| Crystal | Symmetry | Case | Method | Remark | Result | experimental value |
|---|---|---|---|---|---|---|
| M-fergusonite NbLuO4 | - | +2% biaxial strain in the (001) plane, other dimensions held | DFT (PBEsol) | - | lowest optical phonon at the zone centre (negative if imaginary) 100.5 cm⁻¹ | - |
| Pt3Se4Te2 | P-3m1 | - | HSE06 hybrid DFT | - | density of states within about 0.2 eV of the Fermi level 0.184 states/eV per atom | - |
| ZrTiO4 | C2 | +1.5% biaxial strain in the (001) plane | GW (G₀W₀@PBE) | - | computed band gap 4.44 eV | unstrained ZrTiO4 (alloy, Pbcn): band gap 3.65 eV (diffuse reflectance at room temperature) |
| Hf3TiRh2 intermetallic | P4mm | -2.25% biaxial strain in the (001) plane, other dimensions held | HSE06 hybrid DFT | - | computed band gap 0.00 eV | - |
| Mo2W2Si7Ge | I4mm | at 4.5 GPa | DFT (PBEsol) | without LO-TO splitting | highest zone-center phonon frequency 444 cm-1 | - |
| lithium silver titanium selenide Li2Ag2TiSe4 | C222 | - | MACE-MPA-0 (machine-learned potential) | without LO-TO splitting | highest zone-center phonon frequency 307 cm-1 | - |
| Mo3WIr2Ni2 | Fmm2 | - | MACE-MPA-0 (machine-learned potential) | - | bulk modulus 283 GPa | - |
| Zr4NiCu intermetallic | Cmmm | - | MACE-MPA-0 (machine-learned potential) | - | lowest optical phonon at the zone centre (negative if imaginary) 20.35 cm⁻¹ | - |
| YAgAs | P63/mmc | - | r2SCAN meta-GGA | - | density of states within about 0.2 eV of the Fermi level 0.568 states/eV per atom | - |
| zirconium niobium molybdenum germanide ZrNbMo2Ge2 | P4mm | - | r2SCAN+SOC | - | density of states within about 0.2 eV of the Fermi level 0.625 states/eV per atom | - |
| Ce3CoSn | Pm-3m | - | DFT (PBEsol) | - | elastic constant C44 29.54 GPa; largest spin moment on one atom 0.469 μB; Poisson's ratio (Hill average) 0.367; longitudinal speed of sound in a polycrystal 3.428 km/s; transverse speed of sound in a polycrystal 1.573 km/s; elastic Debye temperature 178.8 K | - |
| RbCsAs2F8 | C2 | - | HSE06+BSE | - | binding energy of the lowest direct exciton 2.225 eV; energy of the lowest bright exciton 4.031 eV; refractive index at 589 nm with excitons 1.617 | - |
| Al2P2SeS5 | Cm | - | r2SCAN+D3(BJ) | - | formation energy -0.62 eV/atom | - |
| Ag2ZnIn | Cmmm | - | HSE06 hybrid DFT | - | density of states within about 0.2 eV of the Fermi level 0.267 states/eV per atom; mean Fermi velocity 11.63 10⁵ m/s | - |
| YCoZnAl2 | I4mm | - | r2SCAN meta-GGA | - | formation energy -0.38 eV/atom | - |
| WMoPtAl intermetallic | F-43m | - | HSE06 hybrid DFT | - | density of states within about 0.2 eV of the Fermi level 0.584 states/eV per atom; mean Fermi velocity 4.476 10⁵ m/s; shear modulus (Hill average) 73.36 GPa; Young's modulus (Hill average) 200.3 GPa; elastic constant C11 296.8 GPa; elastic constant C12 222.8 GPa | - |
| Sr2NCl | P63/mmc | - | PET-OMat-S (machine-learned potential) | - | mean lattice thermal conductivity at 300 K 3.447 W/(m K); lattice thermal conductivity across the c axis at 300 K 4.431 W/(m K); lattice thermal conductivity along the c axis at 300 K 1.478 W/(m K); mean lattice thermal conductivity at 300 K with a single isotope of each element 3.498 W/(m K) | - |
| TiWPtAl3 intermetallic | Amm2 | -1% uniaxial strain along [010] | r2SCAN meta-GGA | - | lowest optical phonon at the zone centre (negative if imaginary) 112.1 cm⁻¹ | - |
| TaNbPd4 intermetallic | Pmmm | - | PET-OMAD-S (machine-learned potential) | - | formation energy -0.48 eV/atom | - |
| zinc oxide ZnO | P3m1 | - | PET-OMat-S+D3(BJ) (machine-learned potential) | - | volume 12.1 Å³/atom | ZnO (P63mc): volume 11.90 Å³/atom (293 K, diffraction) |
| NiCuAl2 intermetallic | R3m | - | PET-OMat-S (machine-learned potential) | - | bulk modulus 119 GPa | - |
| Mg3V2O8 | Cmce | +1.5% biaxial strain in the (100) plane, other dimensions held | r2SCAN meta-GGA | - | computed smallest direct gap 3.674 eV | unstrained Mg3V2O8 (Cmce): optical gap 3.85 eV (fundamental absorption boundary, optical absorption) |
| Hf2TaSn intermetallic | Ama2 | - | DFT (PBEsol) | - | density of states within about 0.4 eV of the Fermi level 1.164 states/eV per atom; shear modulus (Hill average) 29.05 GPa; Young's modulus (Hill average) 81.40 GPa; highest zone-centre vibration of the computed cell 210.1 cm⁻¹; energy of mixing from Hf3Sn and Ta3Sn in the Pm-3n structure 43.37 meV/atom; Poisson's ratio (Hill average) 0.401 | - |
| MgAgAs-type PtTiGe | - | -0.75% uniaxial strain along [110] | evGW@r2SCAN | - | computed smallest direct gap 2.353 eV | - |
| barium ruthenium carbide BaRu2C2 | I4/mmm | - | AM05 | - | volume 16.1 Å³/atom | - |
| B7P4Sb3 | R3m | - | r2SCAN meta-GGA | - | density 4.664 g/cm³; mean distance to the nearest neighbour 2.027 Å; lattice constant a 3.435 Å; lattice constant c 59.03 Å; mean distance from the B site to its 4 nearest neighbours 2.108 Å | - |
| GeSi3 | Pmmn | +3% biaxial strain in the (001) plane | MN12-SX | - | computed band gap 0.58 eV | - |
| calcium aluminum gallium arsenide Ca3AlGaAs4 | C2 | - | r2SCAN meta-GGA | - | static dielectric constant 19.0 | - |
| magnesium zinc oxide Mg3ZnO4 | Cmmm | +2.4% biaxial strain in the (001) plane | r2SCAN meta-GGA | - | energy relative to the unstrained cell 12.18 meV/atom; mean in-plane stress, positive in tension 8.652 GPa | - |
| vanadium gallium carbide V2GaC | R-3m | - | DFT (PBEsol) | - | formation energy -0.53 eV/atom | - |
| cesium lithium antimonide CsLi2Sb | Fm-3m | - | HSE12 | without LO-TO splitting | highest zone-center phonon frequency 191 cm-1 | - |
| Ca4Sr2TeSe5 | C2 | +2.25% shear strain between [100] and [010] | DFT (PBEsol) | without LO-TO splitting | highest zone-center phonon frequency 227 cm-1 | - |